First-principles data

Within DFT-PBEsol, Cu3Ni2Ru (space group Pm) is found to have a mean atomic volume of 11.4 Å^3/atom.
Within PET-OMat-S (machine-learned potential), rosiaite-type nickel antimonate (at 6 gigapascals) is found to have a mean atomic volume of 11.4 Å^3/atom.
Mg3PN3 (space group P63/mmc) (at 3 GPa) was studied in DFT-PBEsol, where its mean atomic volume equals 12.7 Å^3/atom.
Within SOGGA, Co5Pd4 (space group I4/mmm) is found to have a mean atomic volume of 12.3 Å^3/atom.
aluminum nitride (space group Fm-3m) (-0.75% [001] uniaxial strain) was studied in DFT-r2SCAN, where its mean atomic volume equals 8.2 Å^3/atom. Experimentally, unstrained AlN (P63mc) has a volume of 10.43 Å³/atom (diffraction).
Within r²SCAN+SOC, HfTiZr4Si4 (space group P4/m) (-2% biaxial strain in the (001) plane) is found to have a mean atomic volume of 17.7 Å^3/atom.
Within DFT-PBEsol, IrHf2Ge2 (space group P4/mbm) is found to have a mean atomic volume of 16.9 Å^3/atom.
Mn3Ge (space group P6_3/mmc) (at 12 gigapascals) was studied in PET-OMat-S (machine-learned potential), where its mean atomic volume equals 11.1 Å^3/atom.
Sn3ReS2Se6 (space group P3m1) was studied in r²SCAN+rVV10, where its mean atomic volume equals 24.3 Å^3/atom.
Within DFT-PBEsol, Al4CuScGe2 (space group R-3m) is found to have a mean atomic volume of 17.6 Å^3/atom.
Within PET-MAD-S 1.6 (machine-learned potential), Zn4Sr2GeSi3 (space group P-4m2) (+1% (001) biaxial strain) is found to have a mean atomic volume of 19.6 Å^3/atom.
Within GFN1-xTB (tight binding), Ga7N5P2 (space group I-4m2) is found to have a mean atomic volume of 15.6 Å^3/atom.
V2ReS6 (space group Cm) was studied in r²SCAN+rVV10, where its mean atomic volume equals 17.0 Å^3/atom.
Al4SiO8 (space group C2/m) (-2.4% biaxial strain in the (001) plane) was studied in PET-OMat-S+D3(BJ) (machine-learned potential), where its mean atomic volume equals 9.3 Å^3/atom.
NiRuTi2As2 (space group I-42d) was studied in DFT-r2SCAN, where its mean atomic volume equals 15.8 Å^3/atom.
Within DFT-HSE06, SnU (space group Pm-3m) is found to have a mean atomic volume of 26.6 Å^3/atom.
Within DFT-PBEsol, MgAgCaSr (space group P-1) is found to have a mean atomic volume of 30.2 Å^3/atom.
SnCr6P (space group Pm-3) was studied in HSEsol, where its mean atomic volume equals 12.0 Å^3/atom.
WTa7 (space group Cmmm) (-2% [100] uniaxial strain) was studied in PET-MAD-S 1.6 (machine-learned potential), where its mean atomic volume equals 17.7 Å^3/atom.
Within r²SCAN+D3(BJ), Ti2LuMg3N3O3 (space group C2/m) is found to have a mean atomic volume of 10.1 Å^3/atom.
SnPdSc (space group P-62m) (-2% [0001] uniaxial strain) was studied in PET-OMat-S (machine-learned potential), where its mean atomic volume equals 19.7 Å^3/atom.
Within DFT-HSE06, BaCaSeTe (space group P21/m) (Pm order with 50% unlike pairs) is found to have a mean atomic volume of 34.3 Å^3/atom.
HfTiN2 (space group R-3m) (at 4 gigapascals) was studied in DFT-PBEsol, where its mean atomic volume equals 10.3 Å^3/atom.
Within DFT-PBEsol, Sn2Cu2Y (space group P4/nmm) (+1% (001) biaxial strain) is found to have a mean atomic volume of 19.9 Å^3/atom.